Simulation summary

We ran PBEsol on Co$_2$P$_2$O$_7$ in #14 and found that its net moment is 0.55 μB per atom. We ran HSE06 on Ga$_3$Al$_5$PAs$_7$ in #6 (under uniaxial strain of +1.6% in the [001] direction) and found that its theoretical band gap is 1.87 eV. We ran MEAM (force field) on Fe7Ni2 in P-3m1 (+1.2% biaxial strain in the (0001) plane) and found that its volume is 11.9 Å³ per atom. When La$_4$CuO$_7$ in #12 is calculated with r²SCAN, the theoretical band gap is 0.00 eV. We ran HSE06 on SrCdO2 in P4/mmm and found that its theoretical smallest direct gap is 1.780 eV. We ran PBEsol on GaAl$_7$Sb$_2$As$_6$ in #6 and found that its theoretical smallest direct gap is 0.758 eV. When CoRhNi4Zn2C2 in I4/mmm is calculated with HSE06, the density of states within about 0.2 eV of the Fermi level is 0.323 states/eV per atom, the shear modulus (Hill average) is 93.46 GPa, the Young's modulus (Hill average) is 245.9 GPa, the elastic constant C11 is 311.2 GPa, the elastic constant C12 is 195.7 GPa and the elastic constant C13 is 126.0 GPa. Experimentally, GaSb (zincblende, F-43m) has a band gap of 0.81 eV (4 K). When GaSb in #205 is calculated with HSE06, the theoretical band gap is 0.00 eV. We ran MACE-MPA-0 (machine-learned potential) on Ir2Pt3Ni2 in R3m and found that its elastic constant C44 is 78.96 GPa, its Poisson's ratio (Hill average) is 0.333, its longitudinal speed of sound in a polycrystal is 4.703 km/s, its transverse speed of sound in a polycrystal is 2.355 km/s and its elastic Debye temperature is 325.2 K. We ran RPA@r²SCAN on ScNbCo4 in F-43m and found that its energy of formation is -0.17 eV per atom. When C$_{14}$H$_{14}$N$_4$O$_4$ in #2 (biaxially strained by +3% in the (001) plane, cell otherwise fixed) is calculated with r²SCAN+D3(BJ), the energy relative to the unstrained cell is 2.751 meV/atom and the mean in-plane stress, positive in tension is 1.420 GPa. We ran PET-OMat-S (machine-learned potential) on TiPdHg$_2$ in #123 (remark: not the ground state) and found that its volume is 18.8 Å³ per atom. When Al$_2$SiSe in #166 is calculated with MACE-MPA-0 (machine-learned potential), the bulk modulus is 78 GPa. We ran OFR2 on C6I6 in P21/c (-1.5% biaxial strain in the (001) plane) and found that its theoretical smallest direct gap is 1.308 eV. We ran r²SCAN on TiAu$_4$ in #87 (+1% (001) biaxial strain) (remark: doubtful: the average over energy may be far from the value at the Fermi level itself, and can even change the other way) and found that its density of states within about 0.2 eV of the Fermi level is 0.611 states/eV per atom. When Si$_3$Ge$_6$C in #160 (under uniaxial strain of -2% in the [0001] direction) is calculated with r²SCAN, the density of states within about 0.2 eV of the Fermi level is 0.054 states/eV per atom, the energy relative to the unstrained cell is 5.001 meV/atom and the uniaxial stress, positive in tension is -3.967 GPa.